[DFT (LDA)] boron monoarsenide [P6_3/mmc]: volume per atom = 17.7 A^3/atom [observed: BAs (F-43m): volume 13.63 Å³/atom (diffraction)]
[PBE+D3(BJ)] Zr2TiSSe5 [Cm]: volume per atom = 22.7 A^3/atom
[SevenNet-0 (machine-learned potential)] cubic barium difluoride [Fm-3m]: volume per atom = 20.6 A^3/atom [observed: volume 19.86 Å³/atom (diffraction)]
[SevenNet-0 (machine-learned potential)] NiPtCo2 [Cmmm]: volume per atom = 12.2 A^3/atom
[DFT-PBE] titania (anatase): volume per atom = 11.7 A^3/atom [observed: volume 11.17 Å³/atom (diffraction)]
[PBE+D4] 2H-gallium monosulfide: volume per atom = 21.3 A^3/atom [observed: volume 21.57 Å³/atom (diffraction)]
[DFT-PBEsol] D019 SnTi3 [P6_3/mmc]: volume per atom = 17.3 A^3/atom
[DFT-PBEsol] TaWMo [I4mm]: volume per atom = 16.1 A^3/atom
[DFT-PBE] Al3NiPt [P3m1]: volume per atom = 15.2 A^3/atom
[DFT-PBE] VZrTe3S5 [P1] (remark: doubtful: this method may have relaxed the cell to another structure than the given one): volume per atom = 25.6 A^3/atom
[MACE-MPA-0 (machine-learned potential)] Al3InO6 [R3]: volume per atom = 9.7 A^3/atom
[PET-OMAD-S (machine-learned potential)] Pb2Hf2Sr2As [Cc]: volume per atom = 27.5 A^3/atom
[DFT-PBEsol] ZnMg3Se4 [R-3m]: volume per atom = 19.8 A^3/atom
[MACE-MPA-0 (machine-learned potential)] Co2ThAs2 [P4/nmm]: volume per atom = 16.4 A^3/atom
[PBEsol+D3(BJ)] GaInSSe [R3m]: volume per atom = 23.7 A^3/atom
[DFT-PBE] Li2GeWO6 [R-3]: volume per atom = 9.8 A^3/atom
[DFT-PBEsol] Si3Ge2Sn [P3m1]: volume per atom = 23.2 A^3/atom
[MACE-MPA-0 (machine-learned potential)] ZnHgTe2 [R3m]: volume per atom = 33.3 A^3/atom
[DFT-PBEsol] ZnMg3SeS3 [Amm2]: volume per atom = 17.7 A^3/atom
[DFT-PBE] NaK3Te2 [P-4m2]: volume per atom = 42.9 A^3/atom
[EAM (force field)] CuTa [P-6m2]: volume per atom = 14.3 A^3/atom
[optB88-vdW] SnPb2SiCl12 [C2]: volume per atom = 29.6 A^3/atom
[PET-MAD-S 1.6+D3(BJ) (machine-learned potential)] Sb4Se3Te3 [C2/m]: volume per atom = 30.4 A^3/atom
[DFT-PBE] BiSb3PO4Cl [Cm]: volume per atom = 18.4 A^3/atom